GFN1-xTB (tight binding) predicts that tetragonal ordered Sn0.25Si0.25Ge0.5 (space group P-4m2, no. 115) has a bulk modulus of 73 GPa.

GGA-PBEsol predicts that trigonal Mg6S4TeSe (space group P3, no. 143) has a bulk modulus of 51 GPa.

Stillinger-Weber (force field) gives orthorhombic ordered Cd0.5Zn0.5Se0.75S0.25 (space group Fmm2, no. 42) a bulk modulus of 65 GPa.

MACE-MPA-0 (machine-learned potential) gives BaAl2P2 (space group P63/mmc) a bulk modulus of 67 GPa.

PET-OMat-S+D3(BJ) (machine-learned potential) gives hexagonal ordered Ge1.5Sn1.5N4 (space group P-6, no. 174) a bulk modulus of 82 GPa.

GGA-PBEsol gives trigonal MoSi3C4 (space group P3m1, no. 156) a bulk modulus of 224 GPa.

LDA gives 3C-SiC (space group F-43m) a bulk modulus of 227 GPa. When it is measured, the bulk modulus is 225 GPa (zinc blende (3C, beta), quoted earlier experiment).

GFN1-xTB (tight binding) gives cubic B4PN3 (space group P-43m, no. 215) a bulk modulus of 293 GPa.

LDA predicts that cubic AlCo3 (space group Pm-3m, no. 221) has a bulk modulus of 239 GPa.

GGA-PBE predicts that rhombohedral BaAlBTiO6 (space group R3, no. 146) has a bulk modulus of 89 GPa.

PET-OMat-S (machine-learned potential) gives monoclinic Ni2Cu3 (space group C2/m, no. 12) a bulk modulus of 170 GPa.

MACE-MPA-0 (machine-learned potential) predicts that CoPdNi (space group P3m1) has a bulk modulus of 188 GPa.

SevenNet-l3i5 (machine-learned potential) gives monoclinic ordered Sb2S1.5Te1.5 (space group C2/m, no. 12) a bulk modulus of 14 GPa.

MACE-MPA-0 (machine-learned potential) predicts that hexagonal W3Ti2SiC6 (space group P-62m, no. 189) has a bulk modulus of 216 GPa.

PET-MAD-S 1.6+D3(BJ) (machine-learned potential) predicts that monoclinic ordered Ta0.25Nb0.75P (space group C2, no. 5) has a bulk modulus of 173 GPa.

PET-OMat-S (machine-learned potential) gives Hf5Co4Ni (space group P4/mmm) a bulk modulus of 144 GPa.

GGA-PBE predicts that cubic ordered Zn0.75Cd0.25O (space group Pm-3m, no. 221) has a bulk modulus of 151 GPa.

MACE-MPA-0 (machine-learned potential) predicts that Pd3Pt3Ga2 (space group Fmmm) has a bulk modulus of 169 GPa.

LDA predicts that monoclinic ordered Bi2S0.5Se2.5 (space group C2/m, no. 12) has a bulk modulus of 46 GPa.

EAM (force field) predicts that monoclinic FeCoPtPdNi8 (space group Pm, no. 6) has a bulk modulus of 179 GPa.

GGA-PBEsol gives TaNbC (space group P3m1) a bulk modulus of 254 GPa.

EAM (force field) predicts that monoclinic Ti3Mo4 (space group C2/m, no. 12) has a bulk modulus of 171 GPa.

MACE-MPA-0 (machine-learned potential) predicts that ScGaO3 (space group R32) has a bulk modulus of 177 GPa.

PBE+D3(BJ) predicts that ZnSnBr6 (space group R3) has a bulk modulus of 15 GPa.